Simulation summary

* SiN₂ in Pa3̄: TASK onset of strong absorption (10 per μm) 7.412 eV, reflectance at 589 nm 13.71 %, refractive index at 589 nm 2.176, extinction coefficient at 589 nm 0.000, refractive index at 193 nm 2.523, extinction coefficient at 193 nm 0.000
* CaAl2O4 in P21/m: DD-r2SCANH onset of strong absorption (10 per μm) 8.987 eV, reflectance at 589 nm 5.944 %, refractive index at 589 nm 1.645, extinction coefficient at 589 nm 0.000, refractive index at 193 nm 1.761, extinction coefficient at 193 nm 0.000; vs measured: CaAl2O4 (P21/c): refractive index = 1.643 (at 589 nm)
* Cd₄S₃Se in Cm: GW (G₀W₀@HSE06) onset of strong absorption (10 per μm) 3.447 eV, reflectance at 589 nm 18.59 %, refractive index at 589 nm 2.515, extinction coefficient at 589 nm 0.042, refractive index at 193 nm 2.842, extinction coefficient at 193 nm 1.212; vs measured: CdSe0.25S0.75 (alloy, P63mc): refractive index = 2.32 (film, transmission)
* Si₄PN₃ in C2/m: r²SCAN onset of strong absorption (10 per μm) 2.085 eV, reflectance at 589 nm 27.50 %, refractive index at 589 nm 3.119, extinction coefficient at 589 nm 0.492, refractive index at 193 nm 2.531, extinction coefficient at 193 nm 1.356
* AlKSeS in C2: SCAN onset of strong absorption (10 per μm) 4.633 eV, reflectance at 589 nm 11.74 %, refractive index at 589 nm 2.043, extinction coefficient at 589 nm 0.000, refractive index at 193 nm 2.457, extinction coefficient at 193 nm 1.193
* c-BN: GGA-PBEsol onset of strong absorption (10 per μm) 8.794 eV, reflectance at 589 nm 13.55 %, refractive index at 589 nm 2.165, extinction coefficient at 589 nm 0.000, refractive index at 193 nm 2.461, extinction coefficient at 193 nm 0.000; vs measured: refractive index = 2.117 (zincblende, nominally at 540-590 nm)
* WMoS₂Se₂ in P2/m: r2SCAN+D3(BJ) onset of strong absorption (10 per μm) 1.867 eV, reflectance at 589 nm 38.78 %, refractive index at 589 nm 4.239, extinction coefficient at 589 nm 0.501, refractive index at 193 nm 1.740, extinction coefficient at 193 nm 2.288
* ZnCu₂GeSe₄ in Fmm2: AK13 onset of strong absorption (10 per μm) 1.325 eV, reflectance at 589 nm 22.34 %, refractive index at 589 nm 2.593, extinction coefficient at 589 nm 0.669, refractive index at 193 nm 2.196, extinction coefficient at 193 nm 1.580